NaCl-type InSb
functional: PET-OMAD-S (machine-learned potential)
volume: 27.4 Å³ per atom
experimental value: InSb (F-43m): volume = 33.98 Å³/atom (diffraction)

wurtzite AlSb (P6_3mc), -1.2% biaxial strain in the (11-20) plane
functional: MACE-MPA-0 (machine-learned potential)
volume: 29.5 Å³ per atom
experimental value: unstrained AlSb (F-43m): volume = 28.86 Å³/atom (diffraction)

MgZnO2 (R-3m), -2% uniaxial strain along [1-100]
functional: rigid-ion Morse (force field)
volume: 9.2 Å³ per atom

MgZn2O3 (P6_3mc), +1% biaxial strain in the (10-10) plane
functional: DFT (PBE)
volume: 12.4 Å³ per atom

AuCu3Sn4 (P2/m), at 4.5 GPa
functional: PET-OMAD-S (machine-learned potential)
volume: 18.4 Å³ per atom

half-Heusler TiCoSb (F-43m)
functional: LDA+U+SOC
volume: 15.7 Å³ per atom

FeMo2 (P-3m1), P-3m1 order with 50% unlike pairs
functional: MS2
volume: 14.3 Å³ per atom

Na4Ag4SeSTe2 (I4mm)
functional: DFT (PBEsol)
volume: 22.5 Å³ per atom

SiC (P3m1)
functional: DFT (PBE)
volume: 11.1 Å³ per atom
experimental value: SiC (27-layer polytype, R3m): volume = 10.34 Å³/atom (diffraction)

LaLuO3 (P63/mmc), at 4 GPa
functional: PBEsol+D3
volume: 15.3 Å³ per atom

Ni (Fm-3m), no spin
functional: DFT (PBE)
volume: 10.8 Å³ per atom
experimental value: Ni (Fm-3m): volume = 10.94 Å³/atom (293 K, diffraction)

TiVO4 (P-42_1m), +3% uniaxial strain along [110]
functional: DFT (PBEsol)
volume: 10.2 Å³ per atom

Mo9PtNiCu (P4mm), +1.6% biaxial strain in the (001) plane
functional: DFT (PBEsol)
volume: 14.6 Å³ per atom

CaCd2ZnO4 (Pm), Pm order with 62% unlike pairs
functional: MACE-MPA-0 (machine-learned potential)
volume: 16.0 Å³ per atom

FeAsCl (Pmn2_1)
functional: DFT (PBEsol)
volume: 15.7 Å³ per atom

Sc5In2N7 (I4/mmm), -2.25% biaxial strain in the (001) plane
functional: PET-OMat-S (machine-learned potential)
volume: 11.7 Å³ per atom

SrPbTi2O6 (P4/mmm), at 6 GPa
functional: DFT (PBE)
volume: 12.0 Å³ per atom

antifluorite Mg2Pb
functional: AM05
volume: 27.1 Å³ per atom
experimental value: volume = 26.62 Å³/atom (diffraction)

Cu2CoSnS4 (Fmm2)
functional: PET-OMat-S (machine-learned potential)
volume: 19.8 Å³ per atom
experimental value: Cu2CoSnS4 (I-42m): volume = 19.63 Å³/atom (diffraction)

LiCrS2 (C2/m), -1.6% biaxial strain in the (001) plane
functional: DFT (PBEsol)
volume: 14.6 Å³ per atom
experimental value: unstrained LiCrS2 (P-3m1): volume = 15.57 Å³/atom (diffraction)

rhombohedral double perovskite Ba2BiTaO6
functional: MACE-MPA-0+D3(BJ) (machine-learned potential)
volume: 16.0 Å³ per atom

B2NP (Cm)
functional: DFT-LDA
volume: 9.4 Å³ per atom

SiGe (R-3m)
functional: Tersoff (force field)
volume: 21.3 Å³ per atom

Ca6BiSbN2 (Fm-3m)
functional: r2SCAN meta-GGA
volume: 23.0 Å³ per atom

4H-ZnS, +1.6% biaxial strain in the (0001) plane
functional: Stillinger-Weber (force field)
volume: 20.0 Å³ per atom
experimental value: unstrained ZnS (4-layer polytype, P63mc): volume = 19.81 Å³/atom (diffraction)

Ca2TiMoO6 (Fm-3m)
functional: DFT (PBE)
volume: 12.0 Å³ per atom

LiSb3O8 (P2_1/c), at 3 GPa
functional: DFT (PBEsol)
volume: 11.2 Å³ per atom
experimental value: LiSb3O8 (P21/c) at ambient pressure: volume = 11.20 Å³/atom (diffraction)

Ga7SbAs8 (Pm)
functional: MACE-MPA-0 (machine-learned potential)
volume: 24.6 Å³ per atom

TiTa2NbC4 (P2/m), -1.6% uniaxial strain along [010]
functional: MACE-MPA-0 (machine-learned potential)
volume: 10.9 Å³ per atom

L12 ScAl3 (Pm-3m)
functional: r2SCAN meta-GGA
volume: 17.1 Å³ per atom

SnGe3 (P63mc)
functional: DFT (PBE)
volume: 27.1 Å³ per atom

B2 AgLa
functional: DFT (PBEsol)
volume: 25.8 Å³ per atom
experimental value: volume = 26.58 Å³/atom (diffraction)